DFT results

## Ba6S5Te (C2/m), point defect P_Te, on 1 of 4 sublattice sites
SOGGA11-X results
computed maximum bandgap in the neighbourhood of the Fermi energy: 3.039 eV
computed E_LUMO − E_HOMO: 3.039 eV
net spin magnetisation per cell: 1 μB

## Ba4HfO6 (R-3c), Sr substituting for Ba (6-fold site), 1 in 16
r²SCAN+D3(BJ) results
substitution energy: -0.66 eV

## Na3SbCo2O6 (C2/m)
DFT (PBEsol) results
maximum local spin moment: 2.540 μB
measured: ordered moment = 1.79 μB (for Co, 1.5 K, neutron powder diffraction)

## Rh7Pt5 (C2/m), point defect Fe_Rh (next to 5 Pt and 7 Rh), on 1 of 21 sublattice sites
TASK results
near-Fermi-level density of states (DOS, window half-width ≈ 0.4 eV): 1.298 states/eV per atom
spin polarization around the Fermi energy: 7.23 %
net spin magnetisation per cell: 11.09 μB
maximum local spin moment: 3.598 μB

## W (Pm-3n), (110) surface, 4.4 Å film
HSE06 hybrid DFT results
computed bandgap: 0.00 eV
measured: bulk W (β, Pm-3n): band gap = 0 eV (a metal, no gap)

## YLuF6 (Fm-3m), point defect V_F[0], 32 atoms/cell
DFT (PBEsol) results
average nearest-neighbor outward relaxation at the defect site: -0.021 Å
maximum change in position of a host atom: 0.039 Å

## Sr4MnSnO8 (P4/mmm), point defect P_O (next to 1 Sn), on 1 of 16 sublattice sites
PBEsol+DMFT results
remark: not the ground state
largest screened d-shell local moment in the paramagnetic phase: 3.081 μB
largest equal-time local magnetic moment of any d shell: 3.284 μB

## Cd3Hg2Se5 (R3m)
r2SCAN meta-GGA results
volume per atom: 29.1 Å³/atom

## WMn2Al(1 1 0) surface (Fm-3m), 4.1 Å thick film
r2SCAN meta-GGA results
remark: doubtful
electron work function: 4.92 eV

## Ti6In2O(10-10) surface (P-3m1), 15.2 Å thick film
DFT-LDA results
electron work function: 4.32 eV

## La2NiPtO6(0 1 0) surface (P21/c), 11.3 Å thick film
DFT (PBEsol) results
EA: 4.88 eV

## Ca3Al4Sn2 (P31m), point defect V_Al[0] (9-fold site), 54-atom supercell, referenced to the pure elements
MACE-MPA-0 (machine-learned potential) results
energy of formation: 0.42 eV

## Ba8AuIn2 (C2/m)
r²SCAN+SOC results
E_f: -0.39 eV atom⁻¹

## TaCo2Al (Fm-3m), point defect Bi_Ta, on 1 of 8 sublattice sites
r²SCAN+rVV10 results
near-Fermi-level density of states (DOS, window half-width ≈ 0.4 eV): 0.225 states/eV per atom
spin polarization around the Fermi energy: 95.88 %
net spin magnetisation per cell: 16 μB
maximum local spin moment: 1.237 μB

## WIr5Al4 (P4/mmm)
PET-OMat-S (machine-learned potential) results
elastic constant C44: 152.0 GPa
Poisson's ratio (Voigt–Reuss–Hill average): 0.270
vL (polycrystal): 5.358 km/s
vt (polycrystal): 3.006 km/s
θD^el: 413.3 K

## Cs3K2AuAs2, (11-20) thin film, thickness ≈ 9 Å, indices referred to the ordered cell, In substituted for the outermost Au
r2SCAN meta-GGA results
IP: 2.45 eV

## Pt12SiGe3 (P-42m)
PET-OMat-S (machine-learned potential) results
highest Γ-point phonon frequency of the simulation cell: 362.6 cm⁻¹

## LaY4Al5 (P4/mmm), (110) surface, 10.2 Å film
DFT (PBEsol) results
surface formation energy: 1.15 J/m²

## Tl2PtCl4Br2(1 0 1) surface (I4/mmm), 22.8 Å thick film
r2SCAN meta-GGA results
surface formation energy: 0.08 J/m²

## Hf2NiCu3Al2 (P3m1), point defect Sc_Hf (14-fold site), on 1 of 8 sublattice sites
HSE06 hybrid DFT results
substitution energy: -0.16 eV

## fergusonite YNbO4 (C2/c), point defect Mo_Y, on 1 of 4 sublattice sites
r²SCAN0 results
remark: doubtful: differences from other cells or methods may come from unequal k-meshes, smearings or other settings
maximum local spin moment: 1.981 μB

## TiFeCuAl (F-43m)
DFT-LDA results
near-Fermi-level density of states (DOS, window half-width ≈ 0.2 eV): 0.788 states/eV per atom
mean Fermi velocity ⟨vF⟩: 3.211 10⁵ m/s

## TaCu3Zn2 (P4/mmm), point defect V_Ta[0], 24 atoms/cell
DFT (PBEsol) results
near-Fermi-level density of states (DOS, window half-width ≈ 0.4 eV): 0.457 states/eV per atom

## Pb8Sn2Se6Te3S (Pm)
DFT (PBEsol) results
mixing enthalpy with respect to R3m Pb4SnSe3Te2 and R3m Pb4SnSe3S2: 6.612 meV per atom